Simulation summary

formula & space group & case & measured & method & V/N [Å³ per atom] \\
\hline
Si2Se & Cmcm, orthorhombic & - & - & r2SCAN+rVV10 & 23 \\
CdSrSiSe4 & Ama2, orthorhombic & - & - & DFT-HSE06 & 28 \\
Ta3Zn3C & Fd-3m & - & - & DFT-r2SCAN & 14 \\
In3SbO7 & Cmcm, orthorhombic & - & - & DFT-HSE06 & 12 \\
inverse spinel In2MgO4 & Imma, orthorhombic & - & - & r2SCAN+rVV10 & 12 \\
Co4CaCsP4 & P4/mmm, tetragonal & - & - & DFT-r2SCAN & 18 \\
Ga2V4N & I41/amd, tetragonal & - & - & r2SCAN+rVV10 & 13 \\
InZr3N2 & P-6m2 & - & - & DFT-r2SCAN & 16 \\
OsHo4Te & P21/m, monoclinic & - & - & r2SCAN+rVV10 & 26 \\
Cr2MoO6 & P42/mnm & - & - & DFT-r2SCAN & 10 \\
Zn8Cd7SrTe12Se4 & P1, triclinic & - & - & HSEsol & 29 \\
HfLi2Se2S & Immm, orthorhombic & - & - & r2SCAN+rVV10 & 19 \\
Ag24AsP7Se32 & Cm, monoclinic & - & - & r2SCANh & 25 \\
Cu2In2SeS3 & C2 & - & - & DFT-r2SCAN & 22 \\
Zn3CuSr3 & C2/m, monoclinic & - & - & DFT-r2SCAN & 27 \\
Mn6ScGe6 & P6/mmm, hexagonal & - & volume 14.33 Å³/atom (diffraction) & DFT-r2SCAN & 14 \\
spinel CdAl2S4 & Fd-3m & - & CdAl2S4 (I-4): volume 22.82 Å³/atom (diffraction) & DFT-r2SCAN & 19 \\
CoTeO4 & P21/c, monoclinic & - & - & DFT-HSE06 & 11 \\
HfB & Cmcm, orthorhombic & - & - & r2SCAN+rVV10 & 13 \\
Sc4La4BO10 & C2/m, monoclinic & - & - & DFT-r2SCAN & 14 \\
K2As & R-3m & - & - & r2SCAN+rVV10 & 33 \\
Ti3VN & P2/m & - & - & DFT-r2SCAN & 14 \\
Na2ZnBr4 & Pnma & - & volume 29.81 Å³/atom (diffraction) & r2SCAN+rVV10 & 29 \\
Ir2MgSc & P4/mmm, tetragonal & - & - & DFT-r2SCAN & 16 \\
PdRu3Nd2 & R-3m, rhombohedral & - & - & DFT-r2SCAN & 19 \\
K3SiTe3 & C2/m, monoclinic & - & volume 37.13 Å³/atom (diffraction) & DFT-r2SCAN & 38 \\
Zn24CdMg7O32 & P1, triclinic & - & - & r2SCANh & 12 \\
Ga2Te5 & I4/m, tetragonal & - & - & DFT-HSE06 & 33 \\
TiHf2O6 & Pbcn, orthorhombic & - & - & r2SCAN+rVV10 & 11 \\
Ni4NdSi & Cmmm, orthorhombic & - & - & DFT-r2SCAN & 14 \\
Ir2Mn & Cmmm, orthorhombic & without spin polarization & - & DFT-r2SCAN & 13 \\
BiBeHf & Cmcm, orthorhombic & - & - & r2SCAN+rVV10 & 21 \\